- BaAl6Ge2 in P4/mmm, wavelength: 354, thickness: 10: r2SCAN chroma √(a*² + b*²) 6, integrated solar absorptance A_sol of an optically flat surface 34 %, daylight transmittance at a film thickness of 10 nm 13 %, photon-energy span of the hyperbolic band 0.14 eV, reflectance difference between polarizations at 354 nm 6 points
- potassium rhodium phosphide KRh2P2 in I4/mmm, wavelength: 633, thickness: 10: r²SCAN+rVV10 chroma √(a*² + b*²) 11, integrated solar absorptance A_sol of an optically flat surface 60 %, daylight transmittance at a film thickness of 10 nm 41 %, photon-energy span of the hyperbolic band 0.22 eV, reflectance difference between polarizations at 633 nm 2 points
- potassium indium fluoride K3InF6 in R-3: r2SCAN optical dielectric constant 1.95, frequency of the lowest-lying optic mode at the zone centre 61 cm^-1, top of the phonon spectrum at Γ with the LO–TO correction applied 492 cm^-1, mean wavenumber of the polar vibrational modes 115 cm^-1
- strontium yttrium tantalum oxide Sr2YTaO6 in I4/m: HSE06 atomic volume 14.1 Å3/atom; vs experiment: Sr2YTaO6 (P21/c): volume = 14.04 Å³/atom (293 K, diffraction)